First-principles data

When bulk HfGe (Pnma) is measured, the band gap is 0 eV (metallic, no gap). At the HSE06 level, the (001) facet of HfGe in Cmcm (film 9.6 angstroms in thickness) shows a calculated band-gap energy of 0.00 eV.
Experimentally, Al2O3 (C2/m) has a band gap of 7.4 eV (θ). At the PBEsol level, θ-aluminum(III) oxide shows a calculated band-gap energy of 4.54 eV.
According to HSE06, the (110) facet of Sc4CoCu3 in P4/mmm (film 8.9 angstroms in thickness) has a calculated band-gap energy of 0.00 eV.
According to B3PW91, BaSr3N2FBr in P2/m has a calculated band-gap energy of 3.02 eV.
According to HSE06+D3, a sheet of ZrSe2Br2 in P-1 (2 layers) has a calculated band-gap energy of 2.21 eV.
At the SCAN0 level, NaCP in Pmmn shows a calculated band-gap energy of 4.11 eV.
According to HSE06, the (11-20) facet of AcCuF6 in R-3m (film 10.7 angstroms in thickness) has a calculated band-gap energy of 3.19 eV.
At the r²SCAN level, the (110) facet of Ta5WMo4 in P4/mmm (film 6.8 angstroms in thickness) shows a calculated band-gap energy of 0.00 eV.
At the PBEsol level, the (001) facet of FePt3Ga in C2/c (film 8.7 angstroms in thickness) shows a calculated band-gap energy of 0.00 eV.
According to PBEsol, Co8Cu in I4/mmm has a calculated band-gap energy of 0.00 eV.
According to HISS+SOC, the (100) facet of ZrTiZnGa in I-4m2 (film 8.3 angstroms in thickness) has a calculated band-gap energy of 0.00 eV.
At the HSE12s level, Pt6Ga8Si in R-3 shows a calculated band-gap energy of 0.00 eV.
According to r2SCAN+D3(BJ)-ATM, a sheet of Sn2GeS2Se4 in C2/m (layer count 2) has a calculated band-gap energy of 0.72 eV.
At the HSE12 level, the (100) facet of MgCd2SSe2 in Imm2 (film 12.6 angstroms in thickness) shows a calculated band-gap energy of 3.02 eV.
According to PBEsol, MgPbSSe in P2/m has a calculated band-gap energy of 0.59 eV.
At the PBEsol level, the (110) surface of Au4Ag in C2/m (3.4 Å film) shows a calculated band-gap energy of 0.00 eV.
According to LDA+U, a (11-20) film of VGaO2 (about 8 Å thick (on the ordered crystal's own axes)) has a calculated band-gap energy of 0.00 eV.
According to r²SCAN, Au2CuSn4 in C2/m has a calculated band-gap energy of 0.00 eV.
At the TPSS level, Ba2SrCaS4 in Cmmm shows a calculated band-gap energy of 2.35 eV.
At the SCAN level, a sheet of Mo2Te3Se shows a calculated band-gap energy of 1.30 eV.
According to HSE06, the (010) facet of Ba2HfOS3 in Immm (film 10.0 angstroms in thickness) has a calculated band-gap energy of 2.75 eV.
According to HSE06, the (110) surface of Nb5Mo4Al in P4/mmm (4.6 Å film) has a calculated band-gap energy of 0.00 eV.
According to HSE03+SOC, the (100) surface of Pd2AuGa2 in P4/mbm (7.1 Å film) has a calculated band-gap energy of 0.00 eV.
At the r²SCAN level, a (001) film of Sr3AgIn (approximately 11 Å in thickness, {110}-oriented with respect to the parent tetragonal axes) shows a calculated band-gap energy of 0.00 eV.